optPBE-vdW predicts that Rb2BiSbO4 [C2, #5] (+1.5% uniaxial deformation along [100]) has a volume of 22 Å³ per atom.
PBEsol gives ZnAlAsS [R3m, #160] (biaxially strained by +3% in the (10-10) plane) a volume of 22 Å³ per atom.
MACE-MPA-0+D3(BJ) (machine-learned potential) predicts that CdCl2-type NiO2 has a volume of 10 Å³ per atom.
PBEsol predicts that ordered Rb0.25K0.5Na0.25Cl [P2/m, #10] has a volume of 30 Å³ per atom.
AM05 gives Li3VS3Se [R3m, #160] a volume of 27 Å³ per atom.
r2SCAN gives CsZn4BiAs2 [P4/mmm, #123] (-2% uniaxial deformation along [001]) a volume of 25 Å³ per atom.
PET-OMAD-S+D3(BJ) (machine-learned potential) predicts that PtS2 [Fd-3m, #227] has a volume of 19 Å³ per atom. When PtS2 (P-3m1) is measured, the volume is 18.26 Å³/atom (diffraction).
PET-MAD-S 1.6 (machine-learned potential) gives ordered K0.5Rb0.5LiS [P4mm, #99] a volume of 23 Å³ per atom.
HSEsol gives Y2OH4 [R-3m, #166] a volume of 9 Å³ per atom.
HSE03 predicts that CsCu3SSe [P3m1, #156] has a volume of 30 Å³ per atom.
HSE06 gives γ''-NbNi3 [I4/mmm, #139] (+2% uniaxial deformation along [001]) a volume of 12 Å³ per atom. As measured, unstrained NbNi3 (I4/mmm) has a volume of 12.14 Å³/atom (diffraction).
BEEF-vdW predicts that Hf2Si [I4/mcm, #140] has a volume of 19 Å³ per atom.
PET-MAD-S 1.6 (machine-learned potential) predicts that MgGeAs2 [Pna21] has a volume of 25 Å³ per atom.
PBEsol+U gives LaLuV2O8 [I-4m2, #119] a volume of 14 Å³ per atom.
optPBE-vdW gives Nb11Os [Immm, #71] a volume of 18 Å³ per atom.
PBEsol gives ordered Sc0.4In0.4Al0.2N [R3m, #160] a volume of 11 Å³ per atom.
Stillinger-Weber (force field) gives ordered Hg0.25Zn0.75S0.5Se0.5 [Pm, #6] (+3% uniaxial deformation along [100]) a volume of 23 Å³ per atom.
HSE06 predicts that MoAu5 [P2/m] has a volume of 18 Å³ per atom.
MACE-MPA-0 (machine-learned potential) predicts that Cr5Te [Cmmm, #65] (at 8 GPa) has a volume of 12 Å³ per atom.
PBEsol gives CsRb2Ir3S6 [Cm, #8] (biaxially strained by +2% in the (001) plane) a volume of 22 Å³ per atom.
r2SCAN predicts that LaAgF4 [P4/mmm] has a volume of 16 Å³ per atom.
optPBE-vdW gives TaW [Fd-3m, #227] a volume of 17 Å³ per atom.
PBEsol gives ordered GaAs0.8Sb0.2 [R3m, #160] a volume of 24 Å³ per atom.
PBEsol predicts that ordered GaP0.25As0.75 [P-4m2, #115] has a volume of 22 Å³ per atom.
SG4 predicts that K2FBr [R-3m] has a volume of 27 Å³ per atom.
r2SCAN gives Ge5C3 [I-42m] a volume of 14 Å³ per atom.
PET-OMat-S (machine-learned potential) predicts that Fe5Pt [Cmmm] has a volume of 13 Å³ per atom.
rev-vdW-DF2 gives HfTaSe2Te2 [P2/m] a volume of 27 Å³ per atom.
MACE-MPA-0 (machine-learned potential) predicts that MgLa3O [Pm-3m] has a volume of 27 Å³ per atom.
B3LYP gives BeO [I4/m, #87] a volume of 8 Å³ per atom. Experimentally, BeO (P63mc) has a volume of 6.90 Å³/atom (diffraction).
MACE-MPA-0 (machine-learned potential) predicts that ordered Sr1.5Ca0.5SO [P4/mmm, #123] has a volume of 22 Å³ per atom.
HSE06 predicts that V2WSi6 [C222, #21] has a volume of 13 Å³ per atom.